| formula | symmetry | system | method | volume [Å3/atom] | measured |
|---|---|---|---|---|---|
| Pd2In3 | P-3m1, #164 | -3% (10-10) biaxial strain | PET-OMAD-S (machine-learned potential) | 19.1 | - |
| NbMo3SSe7 | Pm, #6 | - | rev-vdW-DF2 | 20.4 | - |
| MnFe2PtNi4 | P4/mmm, #123 | - | MACE-MPA-0 (machine-learned potential) | 12.1 | - |
| UIr2 | Fd-3m, #227 | - | GGA-PBEsol | 17.1 | volume 17.64 Å³/atom (diffraction) |
| MgGe2O5 | Cmcm, #63 | - | rigid-ion Morse (force field) | 10.8 | - |
| C6H18Cl4P2Si | P21/c | at 2 GPa | r2SCAN+D3(BJ) | 9.8 | C6H18Cl4P2Si (P21/c) at ambient pressure: volume 11.17 Å³/atom (120 K, diffraction) |
| YLuO3 | Pnma, #62 | - | GGA-PBEsol | 13.3 | - |
| ordered In0.4Al0.6As0.2P0.8 | R3m, #160 | - | GFN1-xTB (tight binding) | 23.3 | - |